DFT results

Within LDA, hcp La (P63/mmc) (+2.4% uniaxial strain along [11-20]) is found to have a V/N of 35.7 Å³ per atom. In experiments on unstrained La (Fm-3m), the volume is 37.13 Å³/atom (diffraction).

Within LDA, chalcopyrite MgSiN2 is found to have a V/N of 10.4 Å³ per atom.

ferroelectric LiNbO3 (-3% uniaxial strain along [1-100]) was studied in PBEsol, where its V/N equals 10.4 Å³ per atom. When unstrained LiNbO3 (R3c) is measured, the volume is 10.63 Å³/atom (293 K, diffraction).

the copper indium scandium oxide Cu2InScO4 (#164) was studied in SevenNet-l3i5 (machine-learned potential), where its V/N equals 13.6 Å³ per atom.

Within PET-OMat-S (machine-learned potential), Fe2PtNi9 (P4/mmm) is found to have a V/N of 11.4 Å³ per atom.

RbLaCuO3 (Imm2) (at 8 GPa) was studied in PW91, where its V/N equals 14.8 Å³ per atom.

1T-SnSe2 (P-3m1) was studied in optB88-vdW, where its V/N equals 27.4 Å³ per atom. Measurements on it find a volume of 25.74 Å³/atom (diffraction).

Within PET-MAD-S 1.6 (machine-learned potential), CsCl-type IrGa (#221) is found to have a V/N of 13.8 Å³ per atom. As measured, it has a volume of 13.55 Å³/atom (diffraction).